DFT results

optB88-vdW gives Ti$_3$Pd$_3$Ge$_2$Si (Imm2, orthorhombic) (remark: doubtful: it includes the strain energy of another functional's geometry) a formation energy per atom of -0.61 eV per atom.
DFT-LDA gives CsRbRhCl4Br2 (I-4m2) (remark: doubtful: it includes the strain energy of another functional's geometry) a formation energy per atom of -1.40 eV per atom.
GGA-PBEsol predicts that SrGe2Te3 (P-3m1) has a formation energy per atom of -0.57 eV per atom.
GGA-PBEsol predicts that In$_3$GaAs$_3$Sb (Amm2, orthorhombic) has a formation energy per atom of -0.17 eV per atom.
r2SCAN meta-GGA gives Ag2ZnSnS3Te (Cm) (Cm order with 50% unlike pairs) a formation energy per atom of -0.37 eV per atom.
r²SCAN+rVV10 predicts that Fe$_2$Pt$_5$Zn intermetallic (I4/mmm, tetragonal) (ferromagnetically ordered) has a formation energy per atom of -0.36 eV per atom.
TM predicts that V$_2$In intermetallic (Cmcm, orthorhombic) (remark: doubtful: the cell isn't fully relaxed) has a formation energy per atom of 0.08 eV per atom.
As measured, C10H8 (P21/c) has a formation enthalpy of 78.53 kJ/mol (298.15 K, combustion calorimetry). r²SCAN+D3(BJ)-ATM gives C10H8 (P21/c) a formation energy per atom of -0.07 eV per atom.
r²SCAN+rVV10 gives Ti$_2$Cu$_2$Co$_2$ZnAl (P$\bar{4}$m2, tetragonal) a formation energy per atom of -0.27 eV per atom.
MACE-MPA-0 (machine-learned potential) predicts that manganese vanadium gallium sulfide (Mn$_2$V$_3$GaS$_8$) (R$\bar{3}$m, rhombohedral) (remark: not the ground state) has a formation energy per atom of -0.75 eV per atom.
optB88-vdW predicts that zirconium tin platinum sulfide (ZrSnPtS$_6$) (P$\bar{3}$1c, trigonal) (remark: doubtful: it includes the strain energy of another functional's geometry) has a formation energy per atom of -1.00 eV per atom.
r²SCAN+rVV10 predicts that tantalum niobium molybdenum sulfide (TaNb$_2$MoS$_8$) (P$\bar{6}$m2, hexagonal) (remark: doubtful: it includes the strain energy of another functional's geometry) has a formation energy per atom of -1.18 eV per atom.
GGA-PBEsol predicts that strontium rhodium tin arsenide (SrRh$_6$Sn$_3$As) (P$\bar{6}$m2, hexagonal) has a formation energy per atom of -0.55 eV per atom.
GGA-PBEsol predicts that sodium zinc tin selenide (Na$_2$ZnSnSe$_4$) (I$\bar{4}$2m, tetragonal) (I$\bar{4}$2m site ordering, fraction of unlike pairs = 33%) has a formation energy per atom of -0.67 eV per atom.
r²SCAN+D3(BJ) predicts that vanadium telluride (V$_5$Te$_2$) (I4/mmm, tetragonal) has a formation energy per atom of -0.14 eV per atom.
TPSS predicts that TaSbO$_5$ (Pmc2$_1$, orthorhombic) (remark: doubtful: it includes the strain energy of another functional's geometry) has a formation energy per atom of -2.04 eV per atom.